Computed values

cubic double perovskite Ba2MgO6W by revPBE+D3 => mean atomic volume 13.4 A^3/atom [experiment: volume 13.32 Å³/atom (diffraction)]
NaCl-type PYb by vdW-DF-cx => G (polycrystalline average) 43.0 GPa, polycrystalline elastic modulus E 108 GPa, orientation-averaged Poisson's ratio 0.250, stiffness matrix element C11 189 GPa, stiffness matrix element C12 13.1 GPa, stiffness matrix element C13 13.1 GPa [experiment: C11 270.3 GPa (NaCl structure, single crystal, Brillouin scattering), C12 150.4 GPa (NaCl structure, single crystal, Brillouin scattering)]
Li2MoO3(TeO3) in P21/c by MS2 => mean atomic volume 12.1 A^3/atom [experiment: volume 12.17 Å³/atom (293 K, diffraction)]
I2O6Pd in Pbca by HSEsol => mean atomic volume 14.4 A^3/atom [experiment: volume 14.76 Å³/atom (293 K, diffraction)]